Computed values

wurtzite InP (space group P6_3mc)
functional: PBE
directional harmonic mean hole mass ⟨1/mh*⟩⁻¹: 0.129 m_e
measured: InP (P63mc): hole mass = 0.25 m_e (nanostructure, in the basal plane, magneto-photoluminescence up to 29 T)

ScAlN2 (space group Cm), +1.5% uniaxial strain along [001]
functional: LAK
remark: doubtful
directional harmonic mean hole mass ⟨1/mh*⟩⁻¹: 2.208 m_e

monoclinic AlCdS2Cl (space group P2/m), at 1.5 gigapascals
functional: r²SCAN+D3(BJ)
directional harmonic mean hole mass ⟨1/mh*⟩⁻¹: 0.855 m_e

ScGe2SbTe5 (space group P3m1)
functional: LDA
directional harmonic mean hole mass ⟨1/mh*⟩⁻¹: 0.193 m_e

defect chalcopyrite CdIn2Se4 (space group I-4)
functional: r2SCAN
directional harmonic mean hole mass ⟨1/mh*⟩⁻¹: 0.332 m_e

trigonal Bi2Cd2Se5 (space group P-3m1)
functional: r²SCAN+rVV10
directional harmonic mean hole mass ⟨1/mh*⟩⁻¹: 0.412 m_e

orthorhombic ZnCd3Mg2Te6 (space group C222)
functional: r2SCAN
directional harmonic mean hole mass ⟨1/mh*⟩⁻¹: 0.315 m_e

rhombohedral Mg5STe4 (space group R3m)
functional: PBE
directional harmonic mean hole mass ⟨1/mh*⟩⁻¹: 0.479 m_e